DFT (PBEsol) run on LaKS2 (R-3m) finished: volume per atom = 28.2 Å3/atom [observed: volume = 28.79 Å³/atom (300 K, diffraction)]